| formula | symmetry | case | functional | result | experiment |
|---|---|---|---|---|---|
| rhombohedral silver aluminum disulfide | R$\bar{3}$m | - | vdW-DF2 | mean atomic volume 21 Å^3/atom | AgAlS2 (P3m1): volume = 18.14 Å³/atom (diffraction) |
| trigonal lithium indium oxide | P3m1 | - | B1WC | computed bandgap energy 3.7 eV | LiInO2 (tetragonal, I41/amd): band gap = 4.0 eV (powder, UV-vis diffuse reflectance) |
| rhombohedral CuGeAsTe | R3m | - | r²SCAN+SOC | near-Fermi-level density of states (DOS, window half-width ≈ 0.2 eV) 0.252 states/eV per atom; average v$_{F}$ 4.059 10⁵ m/s | - |
| triclinic Bi$_{2}$In$_{2}$S$_{5}$O | P1 | (010) in-plane biaxial strain of -0.75% | DFT (r2SCAN) | lattice constant a 6.418 angstrom; cell length b 6.692 angstrom; lattice parameter c 6.811 angstrom; mass per unit volume 5.875 g/cm3; mean nearest-neighbor separation 2.379 angstrom; shortest O–X distance (X in the first shell) 2.116 angstrom | - |